Computed values

formula; space group; system; functional; remark; atomic volume [Å^3/atom]; lab value
Sr2Co2O5; Cc; -; PBE+U; -; 13.7; Sr2Co2O5 (Ima2): volume 13.36 Å³/atom (diffraction)
Sr3ZrMn2O9; P63/mmc; -; PBE+U; -; 12.9; -
CoGe2TeO6; Fm-3m; -; PET-OMat-S (machine-learned potential); -; 12.3; -
Rh2Co4Ni; Imm2; under biaxial strain of -1.6% in the (100) plane; PET-OMat-S (machine-learned potential); -; 11.6; -
BiVTe4; P2/m; under biaxial strain of -2.4% in the (001) plane; PET-OMat-S (machine-learned potential); doubtful: it relaxed to a cell whose proportions differ from the given one's by over 8%; 30.1; -
alpha-quartz GeO2; -; -; MS2; -; 13.6; volume 13.54 Å³/atom (298 K, diffraction)
InAlN2; P3m1; under biaxial strain of +0.5% in the (0001) plane; SevenNet-0 (machine-learned potential); -; 13.4; -
CdZn2Te3; C2221; under biaxial strain of +0.75% in the (100) plane; PBE; -; 31.8; -